| compound | space group | case | theory | volume [Å³/atom] | experimental value |
|---|---|---|---|---|---|
| trigonal Zn8S7Se | P3m1 | +2% uniaxial strain along [0001] | Stillinger-Weber (force field) | 20.3 | - |
| rhombohedral Ni2Al5 | R-3m | +0.8% biaxial strain in the (0001) plane | PET-OMat-S (machine-learned potential) | 14.3 | - |
| hexagonal WMoS2Se2 | P-6m2 | - | GFN1-xTB (tight binding) | 18.2 | - |
| InGaAlP3 | C222 | - | MACE-MPA-0+D3(BJ) (machine-learned potential) | 22.0 | - |
| monoclinic PtNi2 | P2/m | +1% biaxial strain in the (001) plane | DFT-PBEsol | 12.3 | - |
| half-Heusler LuNiBi | F-43m | - | PBE+U | 21.5 | - |
| orthorhombic Ga2AlNAs2 | Imm2 | - | DFT-PBE | 18.9 | - |
| MoWSb2 | P-3m1 | - | MACE-MPA-0 (machine-learned potential) | 21.6 | - |
| Ta2WC3 | Immm | - | DFT-PBEsol | 10.7 | - |
| trigonal Hf2Si3C5 | P3m1 | +3% biaxial strain in the (11-20) plane | PET-OMAD-S+D3(BJ) (machine-learned potential) | 12.8 | - |
| monoclinic BiSbSeTe2 | C2/m | C2/m order with 67% unlike pairs | PBE+D3(BJ) | 30.6 | - |
| tetragonal Hf2PtNiGe2 | P-4m2 | - | PET-MAD-S 1.6 (machine-learned potential) | 17.8 | - |
| hexagonal Ge2SiC | P-6m2 | at 1 GPa | rev-vdW-DF2 | 20.5 | - |
| orthorhombic PtSi | Pnma | - | DFT (LDA) | 14.7 | volume = 14.95 Å³/atom (diffraction) |
| cubic AlCu | Pm-3m | at 2 GPa | optB86b-vdW | 13.0 | AlCu (C2/m) at ambient pressure: volume = 14.03 Å³/atom (diffraction) |
| rhombohedral RuH3 | R-3c | at 4 GPa | DFT-PBE | 6.2 | - |
| hessite (disilver telluride) | - | -1.5% biaxial strain in the (010) plane | DFT-r2SCAN | 22.8 | unstrained Ag2Te (P21/c): volume = 22.61 Å³/atom (diffraction) |
| monoclinic GaAl2N3 | Cm | Cm order with 50% unlike pairs | PET-OMat-S (machine-learned potential) | 11.0 | - |
| cubic FeAu7 | Im-3m | - | EAM (force field) | 16.3 | - |
| ferroelectric orthorhombic hafnium(IV) oxide | - | - | DFT-PBE | 11.1 | HfO2 (P21/c): volume = 11.53 Å³/atom (diffraction) |
| Pt2NiAg2Cu7 | Pmmm | - | EAM (force field) | 12.9 | - |
| Ti4AlC2As | P-6m2 | +3% uniaxial strain along [1-100] | DFT-r2SCAN | 13.8 | - |
| triclinic AgInSTe | P1 | P1 order with 58% unlike pairs | DFT-PBE | 29.8 | - |
| monoclinic TaNbP4 | Cm | +3.6% uniaxial strain along [100] | WC | 16.1 | - |